Computed values

formula; space group; case; experimental value; functional; remark; result
MgCdZn2Se4; P3m1; Bi substituting for Zn (site 1 of 2), 1 in 8; -; HISS; -; "calculated widest gap near the Fermi level 0.767 eV; calculated gap between filled and empty levels 0.513 eV; net spin moment of the cell 1 μB; largest spin moment on one atom 0.344 μB"
In₃GaAl₂N₆; R3; neutral Al on the In site, supercell size: 24 atoms; -; DFT-HSE06; -; "calculated widest gap near the Fermi level 2.064 eV; calculated gap between filled and empty levels 2.064 eV"
RhClI₂; -; ultrathin sheet; -; DFT-HSE06; -; "calculated widest gap near the Fermi level 2.466 eV; calculated gap between filled and empty levels 2.466 eV"
Ba₆HfO₈; Fm3̄m; neutral O-site vacancy (5-fold site), supercell size: 30 atoms; -; DFT-HSE06; -; "calculated widest gap near the Fermi level 2.770 eV; calculated gap between filled and empty levels 0.348 eV"
potassium dititanate; C2/m; N at the O position (next to 1 Ti), 1/20 substitution; -; DFT-HSE06; doubtful; calculated widest gap near the Fermi level 2.305 eV
Ruddlesden-Popper distrontium titanate; -; Mn at the Ti position, 1/5 substitution; undoped Sr2TiO4 (I4/mmm): band gap = 3.52 eV (powder, 295 K, diffuse reflectance); GW (G0W0 from r2SCAN); -; "calculated widest gap near the Fermi level 3.788 eV; calculated gap between filled and empty levels 3.788 eV"
Rb2MoO2S2; C2/c; -; -; DFT-HSE06; -; "calculated widest gap near the Fermi level 3.236 eV; calculated gap between filled and empty levels 3.236 eV"
CsGeO6I; P312; neutral I interstitial, 27-atom cell; -; BLYP; doubtful; calculated widest gap near the Fermi level 1.554 eV
MgLaNO; Pca2₁; -; -; DD-r2SCANH; -; "calculated widest gap near the Fermi level 3.065 eV; calculated gap between filled and empty levels 3.065 eV"
barium aluminum tantalate; Fm3̄m; neutral Ta on the Al site, supercell size: 40 atoms; -; DFT-HSE06; -; "calculated widest gap near the Fermi level 3.796 eV; calculated gap between filled and empty levels 0.000 eV"
W₃Se₂Te₄; P6̄m2; neutral Te-site vacancy (site 1 of 2), supercell size: 36 atoms; -; DFT-HSE06; -; "calculated widest gap near the Fermi level 0.442 eV; calculated gap between filled and empty levels 0.442 eV"
K₃BiAs₆Se₁₂; P3̄; neutral K self-interstitial, supercell size: 44 atoms; -; DFT-r2SCAN; -; "calculated widest gap near the Fermi level 1.619 eV; calculated gap between filled and empty levels 0.000 eV"
CuInBrI₃; P1; Cl at the I position (site 3 of 3), 1/15 substitution; -; r2SCAN+D4; -; "calculated widest gap near the Fermi level 1.804 eV; calculated gap between filled and empty levels 1.804 eV"
gallium orthotantalate; Pnc2; neutral Ga on the Ta site, supercell size: 24 atoms; undoped GaTaO4 (P2/c): band gap = 4.61 eV (powder, diffuse reflectance); DD-RSH-CAM; doubtful; calculated widest gap near the Fermi level 4.115 eV
NaAg₂Cl₃; I4/mmm; -; -; DD-RSH-CAM; -; "calculated widest gap near the Fermi level 4.479 eV; calculated gap between filled and empty levels 4.479 eV"
sodalite-type C4A3; -; As at the Al position, 16.7% As-doped; -; DFT-PBEsol; -; "calculated widest gap near the Fermi level 3.422 eV; calculated gap between filled and empty levels 3.422 eV"
ordered Cd₀.₂₅Zn₀.₇₅S₀.₇₅Se₀.₂₅; P3m1; -; -; OFR2; -; "calculated widest gap near the Fermi level 0.870 eV; calculated gap between filled and empty levels 0.870 eV"
Na2GaI3; C2/m; Se substituting for I (site 1 of 2), 1 in 15; -; RS-DDH; -; "calculated widest gap near the Fermi level 2.322 eV; calculated gap between filled and empty levels 1.304 eV; net spin moment of the cell 1 μB; largest spin moment on one atom 0.177 μB"
Al₆P₂AsSb₃; P3m1; Sn at the Sb position (site 1 of 3), 1/12 substitution; -; DFT-HSE06; doubtful; "calculated widest gap near the Fermi level 0.435 eV; net spin moment of the cell 0.000 μB; largest spin moment on one atom 0.000 μB"
zinc-blende ZnO; -; Te at the O position, 1/16 substitution; undoped ZnO (zinc blende, F-43m): band gap = 3.27 eV; DFT-r2SCAN; -; "calculated widest gap near the Fermi level 0.761 eV; calculated gap between filled and empty levels 0.761 eV"
Ca3Sb2S4Te2; R-3m; P substituting for S (next to 3 Ca and 3 Sb), 1 in 16; -; DD-r2SCANH; -; "calculated widest gap near the Fermi level 1.245 eV; calculated gap between filled and empty levels 0.340 eV; net spin moment of the cell 1 μB; largest spin moment on one atom 0.227 μB"
Cs₄Cu₂SbBi; Amm2; Zn at the Cu position, 12.5% Zn-doped; -; DFT-r2SCAN; -; "calculated widest gap near the Fermi level 0.760 eV; calculated gap between filled and empty levels 0.114 eV"
ordered CaSe₀.₂₅Te₀.₇₅; Cmmm; P at the Te position (site 2 of 2), 16.7% P-doped; -; TASK; -; "calculated widest gap near the Fermi level 2.569 eV; calculated gap between filled and empty levels 0.000 eV"
RbK₂P; Fm3̄m; As at the P position, 1/8 substitution; -; DFT-HSE06; -; "calculated widest gap near the Fermi level 1.594 eV; calculated gap between filled and empty levels 1.594 eV"